Hf2 La1 Na1 O6 (P4/mmm, no. 123) by PBE0@PBE → computed E_gap 6.03 eV
Cu3Au-type Ag3Au, on the lattice of Ag3In by PBE → K_0 68 GPa
SnSiGe2 (P3m1), +2.4% uniaxial strain along [11-20] by GFN1-xTB (tight binding) → strain energy 3.291 meV atom⁻¹, uniaxial stress (tension positive) 1.560 GPa
Al1 B5 N6 (P-62m, no. 189) by PBE+D3(BJ) → V/N 9.4 Å3/atom
alpha-tin(II) oxide by LDA → electronic DOS in a window of about ±0.4 eV centered on the Fermi energy 0.055 states/eV per atom
Ti2CuAl (P4/mmm), -0.5% biaxial strain in the (001) plane by PBE → electronic DOS in a window of about ±0.2 eV centered on the Fermi energy 1.005 states/eV per atom
PbGeSSe (Pmc21) by PBEsol → ΔH_f -0.40 eV atom⁻¹
Fe1 Mn1 Sb1 (P-62m, no. 189) by PET-OMat-S (machine-learned potential) → ΔH_f 0.16 eV atom⁻¹
Cl2 Fe1 N2 V1 (P-6m2, no. 187), +2% uniaxial strain along [1-100] by rev-vdW-DF2 → a-axis lattice constant 3.214 Å, lattice parameter c 10.50 Å, D_calc 3.688 g/cm^3, average distance from each atom to its closest neighbor 2.043 Å, minimum first-shell coordination distance d_min of Fe 2.416 Å, longest Fe bond length in the first coordination shell 2.428 Å
Ba2 S3 Zn1 (Pnma, no. 62) by PBE → V/N 27.5 Å3/atom; vs observed: volume = 26.74 Å³/atom (diffraction)
lithium borofluoride (LiBF4) (P-43m, no. 215) by rSCAN → V/N 9.4 Å3/atom; vs observed: LiBF4 (P3121): volume = 12.67 Å³/atom (200 K, diffraction)
Pb2FeSe2Te (P3m1) by vdW-DF-cx → net magnetization 0.67 μB per atom
Ba2 O6 Te1 Zn1 (Fm-3m, no. 225) by PBE → a-axis lattice constant 8.263 Å, D_calc 6.637 g/cm^3, average distance from each atom to its closest neighbor 2.179 Å
Cu4 O4 V1 (I-4, no. 82) by PBE → electronic DOS in a window of about ±0.2 eV centered on the Fermi energy 0.527 states/eV per atom
fluorite-type AuIn2 by LDA → V/N 22.5 Å3/atom; vs observed: volume = 22.91 Å³/atom (diffraction)
MgCuBi (P4/nmm) by PBEsol → V/N 20.8 Å3/atom
Cd1 Te2 Zn1 (Pmc21, no. 26) by PBE+D3(BJ) → computed minimum vertical band gap 0.761 eV
Ge3 N8 Sn3 (R3, no. 146) by PET-OMat-S (machine-learned potential) → C44 51.24 GPa, Hill-averaged Poisson ratio 0.300, empirical Vickers hardness estimate 8.526 GPa, longitudinal wave velocity of the polycrystalline aggregate 5.739 km/s, shear sound speed (polycrystalline) 3.069 km/s, Debye temperature Θ_D from the average sound velocity 427.8 K
O6 Sn1 Sr1 Ti2 (Fm-3m, no. 225) by LDA → K_0 203 GPa
Li2CoTiO4 (P1), P1 order by rigid-ion Morse (force field) (remark: not the ground state) → Voigt–Reuss–Hill shear modulus 55.53 GPa, Hill-averaged Young's modulus 145.8 GPa, maximum zone-centre phonon frequency ω_max of the modelled cell 770.8 1/cm, ΔE relative to the C2/m configuration -10.03 meV atom⁻¹
tantalum(IV) selenide (TaSe2) (R3m, no. 160), on the lattice of TaS2 by PBE+D3(BJ) → electronic DOS in a window of about ±0.2 eV centered on the Fermi energy 0.732 states/eV per atom, average v_F 2.995 10⁵ m/s, direction-averaged ω_p 3.190 eV, intraband plasma energy for polarisation parallel to the basal plane 3.778 eV, intraband plasma frequency ω_p (E ∥ c) 1.409 eV, ρ_0λ averaged over transport directions 15.04 10⁻¹⁶ Ω m²; vs observed: unstrained TaSe2 (P63/mmc): plasma energy = 0.746 eV (single crystal, along c, polarised reflectivity)
KGaCuAs2 (P-4m2) by LDA → V/N 23.9 Å3/atom
Cd1 Pb1 Te2 (Pmn21, no. 31) by rev-vdW-DF2 → D_calc 7.010 g/cm^3, average distance from each atom to its closest neighbor 2.898 Å, a-axis lattice constant 4.501 Å, unit-cell parameter b 4.674 Å, lattice parameter c 12.95 Å, average Te-site bond length (3 nearest neighbors) 2.984 Å
Al1 As1 Ga3 P3 (Cm, no. 8), +1.6% biaxial strain in the (001) plane by PBE → longest Al bond length in the first coordination shell 2.475 Å, strain along the (001) plane normal -1.410 %